Computed values

Formula	Space group	Case	measured	Theory	Remark	Result
Cd6MgSe5Te2	R3m, no. 160	-	-	r2SCAN	-	ΔEf -0.77 eV/atom
LiNbO3-type zinc metastannate	-	+3% biaxial strain in the (11-20) plane	-	r2SCAN+D3(BJ)-ATM	-	static relative permittivity 17.5
iodyl fluoride (IO2F)	Cc, no. 9	+3% biaxial strain in the (010) plane, other dimensions held	-	GW (G0W0@r2SCAN)	-	computed E_gap 4.06 eV
Pt2Ge2TeS	P2_1, no. 4	at 5 GPa	-	PET-OMAD-S (machine-learned potential)	-	lowest optical phonon frequency at Γ (imaginary shown as negative) 85.36 cm-1
Y4GaInN6	Cm, no. 8	-	-	HISS	-	computed E_gap 2.66 eV
ScSbO4	Cmmm	-	-	HSE06	-	conduction-band effective mass 0.35 m_0
β-HfMo2O8	C2/c	-	a = 11.414, b = 7.91, c = 7.439 Å (powder X-ray diffraction, on the paper's own axes)	HSE06	-	lattice parameter a 11.33 angstrom; lattice parameter b 8.012 angstrom; lattice parameter c 7.453 angstrom; density 5.785 g cm⁻³; mean NN distance 1.816 angstrom; lattice angle β of the conventional cell 122.3 °
SrCaW2O8	I-4	-	-	HSE06	doubtful: it includes the strain energy of another functional's geometry	ΔEf -2.67 eV/atom
NaSnAs	R3m	-	-	rMS-RPBEl	doubtful: the cell isn't fully relaxed	cell volume per atom 28.4 Å^3/atom
ZnRuGa	Pmmm	-	-	LAK	-	electronic DOS in a window of about ±0.2 eV centered on the Fermi energy 0.570 states/eV per atom; avg. Fermi velocity vF 5.040 10⁵ m/s
Ti3C2N	I4/mmm	-	-	r2SCAN	without LO-TO splitting	maximum zone-center phonon frequency (no LO-TO splitting) 666 cm-1
Ca4Sr2TeSe5	C2, no. 5	-	-	mBEEF	-	computed E_gap 2.73 eV
Pt2S3Te	P3m1, no. 156	-1.5% biaxial strain in the (0001) plane	-	LDA+SOC	-	electronic DOS in a window of about ±0.2 eV centered on the Fermi energy 0.222 states/eV per atom
scandium(III) selenide (Sc2Se3)	Immm, no. 71	-	Sc2Se3 (Fddd): band gap 2.13 eV	HSE06	-	computed E_gap 1.46 eV
Zn5S4Te	I-4	-	-	Stillinger-Weber (force field)	-	GH 29.89 GPa; Hill-averaged Young's modulus 79.46 GPa; elastic stiffness coefficient c11 114.6 GPa; elastic stiffness coefficient c12 59.00 GPa; elastic stiffness coefficient c13 60.68 GPa; elastic stiffness coefficient c33 108.1 GPa
Cd2Cl3Br	Pmm2	-	-	r2SCAN+D3(BJ)	-	cell volume per atom 26.4 Å^3/atom
NiLi2O2	R-3m, no. 166	-	-	r2SCAN	-	net magnetization 0.40 μB per atom
Rb2AuH5	I4mm	-	-	PET-OMAD-S (machine-learned potential)	-	cell volume per atom 19.3 Å^3/atom
Cu2SiS3	Imm2	-	-	LDA	doubtful: it includes the strain energy of another functional's geometry	ΔEf -0.56 eV/atom
Al4InP4Sb	R3m, no. 160	+1.5% uniaxial strain along [11-20]	-	r2SCAN	-	cell volume per atom 23.3 Å^3/atom
Sc2AsN	P4/mmm	-	-	r2SCAN	-	electronic DOS in a window of about ±0.2 eV centered on the Fermi energy 0.059 states/eV per atom
powellite (calcium molybdate)	-	-1% biaxial strain in the (001) plane	unstrained CaMoO4 (I41/a): highest zone-centre phonon 877 cm⁻¹ (Raman spectroscopy)	PBEsol	without LO-TO splitting	maximum zone-center phonon frequency (no LO-TO splitting) 883 cm-1
CdPd5P	P4/mmm, no. 123	on the lattice of Pd5GaP	-	HSEsol	-	electronic DOS in a window of about ±0.2 eV centered on the Fermi energy 0.268 states/eV per atom
Ti3MoC3N	Amm2	-	-	SevenNet-l3i5 (machine-learned potential)	-	bulk elastic modulus 251 GPa
AlZn3Y2	Cm, no. 8	-	-	r2SCAN	-	ΔEf -0.50 eV/atom
vanadium pentoxide (V2O5)	P-1, no. 2	-	V2O5 (Pmmn): volume 12.65 Å³/atom (diffraction)	SevenNet-0 (machine-learned potential)	doubtful: it relaxed to a cell whose proportions differ from the given one's by over 8%	cell volume per atom 14.5 Å^3/atom
AlGa2ZnBa	I-4m2, no. 119	-	-	PBEsol	-	elastic stiffness coefficient c33 86.77 GPa; elastic stiffness coefficient c44 52.60 GPa; polycrystalline Poisson's ratio ν (Hill average) 0.231; polycrystalline longitudinal sound velocity 4.343 km/s; vt (polycrystal) 2.570 km/s; Debye temperature from elastic constants 305.2 K
Sc7YSr4O16	Pm, no. 6	-	-	PBEsol	-	orientationally averaged effective hole mass (harmonic average) 2.000 m_0; GH 83.15 GPa; Hill-averaged Young's modulus 210.3 GPa; maximum phonon frequency at Γ (simulation cell) 642.0 cm-1; energy of mixing ΔE_mix (reference states: SrY2O4 and SrSc2O4, both in space group Pnma) 11.03 meV per atom; polycrystalline Poisson's ratio ν (Hill average) 0.265
Pd4CoFeTa2	Cmmm, no. 65	-	-	r2SCAN	-	electronic DOS in a window of about ±0.2 eV centered on the Fermi energy 0.609 states/eV per atom; spin polarization near the Fermi level -52.44 %; maximum site-projected spin moment 2.773 μB
SnCu2Ni2	I4mm, no. 107	-	-	r2SCAN	-	computed E_gap 0.00 eV
SnAuTi4C2	P-6m2, no. 187	on the lattice of V4AuSnC2	-	r2SCAN+SOC	-	electronic DOS in a window of about ±0.2 eV centered on the Fermi energy 0.548 states/eV per atom
AgFeSr2O6	R-3, no. 148	-	-	MACE-MPA-0 (machine-learned potential)	doubtful: the cell is unstable against strain in DFT	elastic stiffness coefficient c11 75.76 GPa; elastic stiffness coefficient c12 189.4 GPa; elastic stiffness coefficient c13 74.44 GPa; elastic stiffness coefficient c33 182.0 GPa; elastic stiffness coefficient c44 -33.38 GPa